1. GeHf2O6 in #21, -1% biaxial strain in the (100) plane: HSE06 hybrid DFT calculated minimum direct energy gap 6.004 eV
2. calcite-type ScBO3, +1.2% shear strain between [0001] and [1-100]: SCAN calculated minimum direct energy gap 4.838 eV
3. zinc-blende ZnS in #216: PBE+D3(BJ) calculated minimum direct energy gap 2.215 eV; vs experiment: band gap = 3.54 eV (zincblende, 300 K, direct)
4. rutile TiO2 in #136, -1.5% biaxial strain in the (001) plane: GW (G₀W₀@PBE) calculated minimum direct energy gap 3.259 eV; vs experiment: unstrained TiO2 (rutile, P42/mnm): smallest direct gap = 3.2 eV
5. HfGeO4 in P-4m2, at 16 GPa: GW (G₀W₀@PBE) calculated minimum direct energy gap 2.586 eV
6. cubic perovskite BaZrO3, started as Pm-3m: DFT (PBEsol) calculated minimum direct energy gap 3.328 eV; vs experiment: smallest direct gap = 4.86 eV (cubic perovskite, UV-visible transmittance)
7. barium indium niobium oxide (Ba2InNbO6) in #123, +1% biaxial strain in the (001) plane, other dimensions held: DFT (PBE) calculated minimum direct energy gap 1.466 eV
8. GaAlO3 in Cm, +1.5% uniaxial strain along [100]: PBE0@PBE calculated minimum direct energy gap 5.537 eV; vs experiment: GaAlO3 (alloy, R-3c): band gap = 6.45 eV (film, XPS energy-loss onset)
9. cubic WO3, +2% biaxial strain in the (001) plane, other dimensions held: DFT (PBEsol) calculated minimum direct energy gap 1.455 eV; vs experiment: unstrained WO3 (P21/c): smallest direct gap = 3.5 eV (direct optical gap, photoelectrochemical)
10. GeSi5N8 in I-4, at 12 GPa: PBE0@PBE calculated minimum direct energy gap 6.359 eV
11. 6H-SiC in #186: HSE06 hybrid DFT calculated minimum direct energy gap 4.153 eV; vs experiment: SiC (cubic, F-43m): smallest direct gap = 6.0 eV (300 K)
12. half-Heusler ZrCoBi, +1.5% biaxial strain in the (110) plane: DFT-LDA calculated minimum direct energy gap 1.544 eV